DFT results

Task: estimate the HSE06 result for Ta2W3Mo2 (space group R-3m) (-2% biaxial strain in the (0001) plane).
Answer: cell volume per atom 15.9 Å³ per atom

Q: What does PBEsol give for Fe4PtPd (space group F-43m) (+1% uniaxial strain along [001])?
A: The cell volume per atom is 12.3 Å³ per atom.

Q: What does PBEsol give for YPd2Zn3 (space group P6/mmm)?
A: The cell volume per atom is 16.6 Å³ per atom.

In experiments on ScNi2 (Fd-3m) at ambient pressure, the volume is 13.72 Å³/atom (diffraction).
Task: estimate the PBEsol result for ScNi2 (space group Fd-3m) (at 5 GPa).
Answer: cell volume per atom 12.8 Å³ per atom

Q: What does r2SCAN give for SrZrSe3 (space group Pnma) (+0.5% uniaxial strain along [001])?
A: The cell volume per atom is 26.3 Å³ per atom.

Task: estimate the optB88-vdW result for UAg2Si2 (space group I4/mmm).
Answer: cell volume per atom 18.6 Å³ per atom

Q: What does PBEsol give for SnTa2TiO8 (space group P2/m) (at 7.5 GPa)?
A: The cell volume per atom is 11.3 Å³ per atom.

Task: estimate the vdW-DF2 result for HfNb2Si2C5 (space group P3m1).
Answer: cell volume per atom 13.8 Å³ per atom

Task: estimate the r2SCAN+rVV10 result for Mg3Ni2In2 (space group R-3m).
Answer: cell volume per atom 17.4 Å³ per atom

Task: estimate the PET-OMat-S (machine-learned potential) result for Pt5PbP (space group P4/mmm) (+1.2% biaxial strain in the (110) plane).
Answer: cell volume per atom 17.1 Å³ per atom

Q: What does PBEsol give for LiBGeS4 (space group I-4)?
A: The cell volume per atom is 18.7 Å³ per atom.

Task: estimate the PET-OMat-S (machine-learned potential) result for Y4Hf3 (space group I4/mmm) (+3% biaxial strain in the (001) plane).
Answer: cell volume per atom 28.1 Å³ per atom

Task: estimate the MACE-MPA-0 (machine-learned potential) result for Ni3Pd3InSn (space group Pm) (-1% biaxial strain in the (010) plane).
Answer: cell volume per atom 14.7 Å³ per atom

Task: estimate the PBEsol result for Na2TlFeO4 (space group P2/m).
Answer: cell volume per atom 12.1 Å³ per atom

Task: estimate the r2SCAN+D3(BJ)+SOC result for C6H3Cl3 (space group C2/c).
Answer: cell volume per atom 14.5 Å³ per atom

Experimentally, BaAg2As2 (I4/mmm) at ambient pressure has a volume of 23.02 Å³/atom (295 K, diffraction).
Task: estimate the r2SCAN result for BaAg2As2 (space group I4/mmm) (at 4 GPa).
Answer: cell volume per atom 22.3 Å³ per atom

Q: What does SevenNet-0 (machine-learned potential) give for TlCrF6 (space group R-3) (+0.75% biaxial strain in the (0001) plane)?
A: The cell volume per atom is 16.0 Å³ per atom.

Q: What does SevenNet-l3i5 (machine-learned potential) give for Hf3Fe2Ni (space group I4/mmm)?
A: The cell volume per atom is 15.7 Å³ per atom.

Task: estimate the PBEsol result for Hf5Te4 (space group I4/m).
Answer: cell volume per atom 23.3 Å³ per atom

Task: estimate the r2SCAN result for SrTlO6Br (space group P312) (remark: doubtful: two programs disagree under PBEsol).
Answer: cell volume per atom 14.6 Å³ per atom

Task: estimate the PBEsol result for TaNb2AsO10 (space group Cm) (at 8 GPa).
Answer: cell volume per atom 11.8 Å³ per atom

Q: What does PBEsol give for LaPtPdAl2 (space group P4/nmm)?
A: The cell volume per atom is 19.1 Å³ per atom.

In experiments on Ru (P63/mmc), the volume is 13.55 Å³/atom (diffraction).
Task: estimate the HSE06 result for face-centered cubic Ru.
Answer: cell volume per atom 13.3 Å³ per atom

Q: What does r2SCAN give for LaZn3Al (space group I4mm)?
A: The cell volume per atom is 19.7 Å³ per atom.